Computed values

- TaWMo4Al2 (space group R-3m, No. 166), Zr substituting for Ta, site fraction 1/4: DFT-r2SCAN length of lattice vector a 4.465 Å, unit cell dimension c 21.90 Å, average nearest-neighbor distance at the 8-coordinate dopant site 2.799 Å, volumetric strain based on volume per atom 0.617 %
- CaTi2O4 (space group Cmcm): DFT-r2SCAN length of lattice vector a 3.071 Å, b lattice parameter 9.705 Å, unit cell dimension c 10.03 Å [lab value: a = 3.136, b = 9.727, c = 9.976 Å (diffraction, on the paper's own axes)]
- CaHfGeO5 (space group C2/c, No. 15), F substituting for O (site 1 of 3), site fraction 1/20: DFT-r2SCAN length of lattice vector a 6.843 Å, b lattice parameter 9.157 Å, unit cell dimension c 7.567 Å, average nearest-neighbor distance at the 3-coordinate dopant site 2.245 Å, volumetric strain based on volume per atom 1.917 %
- kesterite Cu2ZnGeS4 (space group I-4, No. 82): DFT-HSE06 length of lattice vector a 5.357 Å, unit cell dimension c 10.56 Å [lab value: a = 5.342, c = 10.51 Å (X-ray diffraction)]
- Ba2HgS3 (space group Pnma), O substituting for S (site 1 of 3), 1 in 24: DFT-HSE06 length of lattice vector a 9.001 Å, b lattice parameter 4.323 Å, unit cell dimension c 17.32 Å, average nearest-neighbor distance at the 2-coordinate dopant site 2.317 Å, volumetric strain based on volume per atom -0.935 %
- hexagonal diamond Si, substitutional F, site fraction 1/36: DFT-r2SCAN length of lattice vector a 3.814 Å, unit cell dimension c 6.390 Å, average nearest-neighbor distance at the 4-coordinate dopant site 2.575 Å, volumetric strain based on volume per atom 0.033 %
- Y6FeIn2 (space group P-62m, No. 189): DFT-PBEsol length of lattice vector a 8.481 Å, unit cell dimension c 3.779 Å
- Na3MoCl6 (space group P-31c, No. 163): DFT-r2SCAN length of lattice vector a 6.849 Å, unit cell dimension c 12.28 Å [lab value: a = 6.871, c = 12.253 Å (293 K, diffraction)]
- Ta2O5 (space group Cmmm, No. 65), Nb substituting for Ta, site fraction 1/8: DFT-r2SCAN length of lattice vector a 3.844 Å, b lattice parameter 13.06 Å, unit cell dimension c 3.863 Å, average nearest-neighbor distance at the 6-coordinate dopant site 1.998 Å, volumetric strain based on volume per atom -0.033 %
- ordered Sn0.5Si2.5C (space group Pmm2, No. 25): DFT-r2SCAN length of lattice vector a 2.729 Å, b lattice parameter 8.306 Å, unit cell dimension c 5.179 Å, D_calc 4.005 g cm⁻³, mean nearest-neighbour distance 2.034 Å, mean nearest-neighbor distance dNN(Si) 2.072 Å
- Sc4ZnN3 (space group P6_3/mmc, No. 194), Fe substituting for Zn, 25% Fe doping: DFT-r2SCAN length of lattice vector a 3.181 Å, unit cell dimension c 24.65 Å, average nearest-neighbor distance at the 12-coordinate dopant site 3.064 Å, volumetric strain based on volume per atom -0.571 %
- GeSiC (space group Cm, No. 8), P substituting for C (site 1 of 2), site fraction 1/12: DFT-r2SCAN length of lattice vector a 11.42 Å, b lattice parameter 3.443 Å, unit cell dimension c 4.932 Å, mean distance between the dopant and the closest atom 1.802 Å, volumetric strain based on volume per atom 3.130 %
- Rh2Ni2AsP (space group P4mm, No. 99), Pt substituting for Rh (next to 1 P), site fraction 1/8: DFT-r2SCAN length of lattice vector a 3.555 Å, unit cell dimension c 5.981 Å, mean distance between the dopant and the closest atom 2.265 Å, volumetric strain based on volume per atom 0.972 %
- tetragonal LaVO4 (space group I41/amd), Bi substituting for V, 1 in 6: DFT-r2SCAN length of lattice vector a 7.507 Å, unit cell dimension c 6.652 Å, average nearest-neighbor distance at the 4-coordinate dopant site 1.977 Å, volumetric strain based on volume per atom 2.800 %
- Al6P5As (space group C222, No. 21), Cd substituting for Al (next to 1 As and 3 P), site fraction 1/24: DFT-r2SCAN length of lattice vector a 5.534 Å, b lattice parameter 16.57 Å, unit cell dimension c 5.522 Å, average nearest-neighbor distance at the 4-coordinate dopant site 2.543 Å, volumetric strain based on volume per atom 0.838 %
- ZrTiPd (space group P4/nmm, No. 129), Sc substituting for Zr, site fraction 1/8: DFT-r2SCAN length of lattice vector a 3.188 Å, unit cell dimension c 10.61 Å, average nearest-neighbor distance at the 13-coordinate dopant site 3.092 Å, volumetric strain based on volume per atom -0.165 %
- Be2CuGaSe4 (space group I-42m, No. 121), Co substituting for Cu, site fraction 1/4: DFT-r2SCAN length of lattice vector a 5.365 Å, unit cell dimension c 10.81 Å, average nearest-neighbor distance at the 4-coordinate dopant site 2.381 Å, volumetric strain based on volume per atom -0.004 %
- CrCo5Ga4 (space group P4/mmm, No. 123): DFT-PBEsol length of lattice vector a 2.830 Å, unit cell dimension c 14.24 Å, D_calc 9.107 g cm⁻³, mean nearest-neighbour distance 2.447 Å, separation of the closest pair of atoms 2.420 Å
- RuAg2Zn5 (space group Fmmm, No. 69): DFT-r2SCAN length of lattice vector a 5.524 Å, b lattice parameter 5.526 Å, unit cell dimension c 15.19 Å
- tolbachite (CuCl2) (space group C2/m, No. 12): r²SCAN+D3(BJ) length of lattice vector a 6.746 Å, b lattice parameter 3.300 Å, unit cell dimension c 6.487 Å, D_calc 3.521 g cm⁻³, mean nearest-neighbour distance 2.277 Å, conventional unit-cell parameter β 118.6 ° [lab value: a = 6.799, b = 3.294, c = 6.772 Å (monoclinic layered, 2.55 K, neutron powder diffraction, on the paper's own axes), density = 3.39 g/cm³ (293 to 298 K)]
- NaH (space group Fm-3m): DFT-r2SCAN length of lattice vector a 4.782 Å, D_calc 1.458 g cm⁻³, mean nearest-neighbour distance 2.391 Å, separation of the closest pair of atoms 2.391 Å [lab value: a = 4.89 Å (rock salt), density = 1.4 g/cm³ (rock-salt)]
- Fe14ZnGe (space group Cmmm, No. 65): DFT-r2SCAN length of lattice vector a 5.956 Å, b lattice parameter 8.019 Å, unit cell dimension c 8.009 Å
- LiAg3Cl4 (space group I-42m, No. 121): DFT-HSE06 length of lattice vector a 5.914 Å, unit cell dimension c 11.76 Å, D_calc 3.813 g cm⁻³, mean nearest-neighbour distance 2.472 Å, separation of the closest pair of atoms 2.385 Å
- InGa4As2Sb3 (space group Cm), Se substituting for Sb (next to 4 Ga), 1 in 9: DFT-r2SCAN length of lattice vector a 7.365 Å, b lattice parameter 21.29 Å, unit cell dimension c 4.276 Å, average nearest-neighbor distance at the 4-coordinate dopant site 2.619 Å, volumetric strain based on volume per atom 0.008 %